{"compound": "triclinic BaAgO4", "space_group": "P-1, triclinic", "method": "PBEsol", "remark": "doubtful: it relaxed to a cell whose proportions differ from the given one's by over 8%", "static dielectric constant": 12}
{"compound": "trigonal MgCdMo2N4", "space_group": "P-3m1, trigonal", "method": "PBEsol", "density of states within about 0.2 eV of the Fermi level [states/eV per atom]": 0.091}
{"compound": "cubic Fe3Ge", "space_group": "Fm-3m, cubic", "system": "under uniaxial strain of -1.2% in the [111] direction", "method": "BEEF-vdW", "density of states within about 0.2 eV of the Fermi level [states/eV per atom]": 0.854, "mean Fermi velocity [10⁵ m/s]": 3.173, "spin polarisation near the Fermi level [%]": -24.89, "largest spin moment on one atom [μB]": 2.528, "energy relative to the unstrained cell [meV/atom]": 1.763, "uniaxial stress, positive in tension [GPa]": -3.819, "measured": "unstrained Fe3Ge (Pm-3m): ordered moment 2.2 μB (for Fe, by magnetisation measurements)"}
{"compound": "VWMo2S6Se2", "space_group": "P1", "method": "GFN1-xTB (tight binding)", "remark": "doubtful: it relaxed to a cell whose proportions differ from the given one's by over 8%", "density of states within about 0.4 eV of the Fermi level [states/eV per atom]": 0.645, "highest zone-centre vibration of the computed cell [cm⁻¹]": 390.0}